crystal, symmetry, system, method, result, experiment
SiIn, Cm, on the lattice of SiSn, DFT-LDA, calculated band gap 0.00 eV, -
TaW4Mo, P-3m1, -, r²SCAN, e-ph resistivity at 300 K (I ∥ ab) 4.270 μΩ-cm; c-axis electron-phonon resistivity at 300 K 4.840 μΩ-cm; total EPC strength λ 0.198; electron mean free path λ (300 K) 23.79 nm, -
thortveitite-type indium digermanate, C2/m, +1.5% biaxial strain in the (001) plane, GAM, cell volume per atom 13.8 Å³/atom, unstrained In2Ge2O7 (C2/m): volume = 12.54 Å³/atom (diffraction)
CdTe, P42/mnm, -, r²SCAN, cell volume per atom 37.1 Å³/atom, CdTe (F-43m): volume = 34.01 Å³/atom (diffraction)
TaNi6Tl, P4/mmm, -, r²SCAN, mass per unit volume 12.22 g/cm^3; mean NN distance 2.553 Å; a-axis length 3.681 Å; c lattice constant 7.396 Å; Tl-site bond length averaged over the 12 nearest neighbours 2.656 Å, -
MgCdO2, R-3m, +1% biaxial strain in the (0001) plane, GGA-PBEsol, E_strained − E_unstrained 1.702 meV atom⁻¹; mean in-plane stress (negative in compression) 2.597 GPa, -
KInSe2, P-3m1, -, RPA@r2SCAN, formation energy per atom -1.03 eV/atom, -
BaLaHf2O6, P4/mmm, -, GGA-PBEsol, compression modulus 175 GPa, -